First-principles data

ordered In₀.₅Ga₀.₅As (No. 160) | PBE | lattice parameter a 4.221 Å | c 41.46 Å | theoretical density 5.207 g cm⁻³ | avg. NN distance r_NN 2.550 Å | minimum atomic pair distance r_min 2.485 Å
tetragonal magnesium difluoride, substitutional Ag impurity at the Mg site (Ag_Mg), -2.4% biaxial strain in the (001) plane, 1/8 doping | PBEsol | lattice parameter a 4.514 Å | c 3.211 Å | average bond length at the dopant site (6 nearest neighbors) 2.166 Å | volume change per atom 3.371 %
4H-stannic sulfide | PBE+D3(BJ) | lattice parameter a 3.666 Å | c 11.64 Å; vs expt.: a = 3.65, c = 11.8 Å (berndtite-4H)
ordered Ga₀.₅Al₀.₅P (No. 8), substitutional Sn impurity at the P site (Sn_P) (site 1 of 6), 8.33% Sn-doped | PBE | lattice parameter a 20.52 Å | cell parameter along the b axis 3.883 Å | c 6.482 Å | average bond length at the dopant site (4 nearest neighbors) 2.593 Å | volume change per atom 3.132 %
β-NaFeO2-type magnesium silicon nitride | PBE | lattice parameter a 5.313 Å | cell parameter along the b axis 6.501 Å | c 5.031 Å | theoretical density 3.074 g cm⁻³ | avg. NN distance r_NN 1.837 Å | mean Mg–neighbor distance (4 nearest neighbors) 2.108 Å; vs expt.: a = 5.282, b = 6.459, c = 4.986 Å (293 K, powder XRD, on the paper's own axes), density = 3140 kg/m³ (ceramic, 300 K)
carbon, isolated sheet, +2% in-plane biaxial strain | PBEsol | lattice parameter a 2.508 Å | thickness t measured between outermost atomic centres 0.000 Å
delta-AuSn (P63/mmc), Al substituting for Sn, 1 in 16 | PBEsol | lattice parameter a 4.306 Å | c 5.526 Å | average bond length at the dopant site (6 nearest neighbors) 2.699 Å | volume change per atom -1.527 %
carborundum (No. 12) | r2SCAN | lattice parameter a 10.14 Å | cell parameter along the b axis 3.095 Å | c 5.588 Å | theoretical density 3.076 g cm⁻³ | avg. NN distance r_NN 1.760 Å | β (conventional cell) 99.28 deg; vs expt.: SiC (alpha, wurtzite, P63mc): density = 3.21 g/cm³ (300 K)
cubic barium zirconium oxide (No. 221), substitutional N impurity at the O site (N_O), 16.7% N-doped | PBEsol | lattice parameter a 4.219 Å | average bond length at the dopant site (2 nearest neighbors) 2.174 Å | volume change per atom 2.006 %
yttrium nickel borocarbide (No. 139) | PBEsol | lattice parameter a 3.507 Å | c 10.30 Å; vs expt.: a = 3.533 Å (diffraction)
InGa5As2Sb4 (P3m1), Si substituting for As (next to 4 Ga), 1 in 6 | r2SCAN | lattice parameter a 4.277 Å | c 20.96 Å | average bond length at the dopant site (4 nearest neighbors) 2.462 Å | volume change per atom -0.624 %
ordered Sn₁.₅Ge₁.₅N₄ (No. 174) | r2SCAN | lattice parameter a 8.444 Å | c 3.249 Å